Calculated properties

- trigonal MnFe2 [#164], (0001) surface, t_film = 6.0 Å: MACE-MPA-0 (machine-learned potential) (remark: not the ground state) E_surf 2.84 J m-2
- La2ScAlO6 [I4/m]: GGA-PBEsol calculated energy band gap 3.45 eV
- AlB2P2As [P3m1], (11-20) surface, 10.0 Å film: r²SCAN mean density of states in a window of roughly ±0.2 eV centred on EF 0.105 states/eV per atom
- Rb2CdCl4 [I4/mmm], (100) surface, 10.4 Å film: MACE-MPA-0 (machine-learned potential) E_surf 0.15 J m-2
- orthorhombic SnNiTi2 [#40], (1 0 0) surface, t_film = 6.8 Å: GGA-PBE average nearest-neighbor distance ⟨dNN⟩ 2.595 Å, slab thickness d between the centres of the outermost atoms 5.215 Å, minimum nearest-neighbour distance 2.473 Å
- Sr, (10-10) film, about 11 Å thick, with Ba for the outermost Sr: HSE calculated energy band gap 0.00 eV
- monoclinic SeS [#5]: MACE-MPA-0+D3(BJ) (machine-learned potential) (remark: doubtful: it relaxed to a cell whose proportions differ from the given one's by over 8%) E_f 0.01 eV/atom
- tetragonal GaBaLiP2 [#119], (1 0 0) surface, t_film = 7.9 Å: HSE06@PBE calculated energy band gap 0.68 eV
- theta-Al2O3 [C2/m]: GGA-PBEsol cell volume per atom 9.5 A^3/atom [observed: volume 9.37 Å³/atom (diffraction)]
- α-PbO2-type SnO2 [#60], (0 0 1) surface, t_film = 13.1 Å: LDA VBM depth below vacuum 7.55 eV [observed: SnO2 (rutile, P42/mnm): ionisation energy 8.5 eV]
- hexagonal ZnPbTe2 [#186], two-dimensional structure, 2 layers thick: r²SCAN+D3(BJ) (remark: doubtful) VBM depth below vacuum 5.12 eV
- pyrite PtP2, (0 0 1) surface, t_film = 5.7 Å: GGA-PBE electron affinity (EA) 4.87 eV
- monoclinic NbLaBa2O6 [#12], (0 1 0) surface, t_film = 12.3 Å: HSE calculated energy band gap 3.65 eV
- BiInO3 [R32]: GGA-PBEsol unit-cell parameter a 5.792 Å, lattice parameter c 15.11 Å
- hawleyite (CdS), Mg_Cd, 1 in every 16 substituted: PET-OMat-S (machine-learned potential) substitutional energy -1.53 eV
- tetragonal TiHfO4 [#119], Pd_Ti, 1 in every 5 substituted: r²SCAN+D3(BJ) substitutional energy 9.56 eV
- rhombohedral Li4SSe [#166], (11-20) surface, t_film = 6.2 Å: revTPSS (remark: doubtful: it includes the strain energy of another functional's geometry) E_surf 0.49 J m-2
- trigonal AlGaN2 [#156]: LDA calculated largest gap near EF 2.929 eV, calculated electronic gap between occupied and empty levels 2.929 eV
- Ba2SrCdGe4Si [Cm]: BLYP (remark: doubtful: it includes the strain energy of another functional's geometry) E_f -0.34 eV/atom
- MnSb2F12, two-dimensional structure: PBEsol+U calculated largest gap near EF 3.479 eV, calculated electronic gap between occupied and empty levels 3.479 eV
- monoclinic TiBaO3 [#6], neutral V_Ba, 30 atoms/cell: r²SCAN largest single-site spin moment (m_max) 0.235 Bohr magnetons
- thenardite-type Ag2SO4, (0 1 0) surface, t_film = 5.7 Å: HSE06@PBE calculated energy band gap 3.14 eV [observed: Ag2SO4 (Fddd): optical gap 3.86 eV (at room temperature, by diffuse reflectance, on a polycrystalline sample)]
- α-Li3N, Cd_Li (6-fold site), 1 in every 24 substituted: PET-OMat-S (machine-learned potential) substitutional energy 1.92 eV
- rhombohedral TiBi2MgO6 [#148], (11-20) surface, t_film = 5.6 Å: GGA-PBEsol electron affinity (EA) 2.20 eV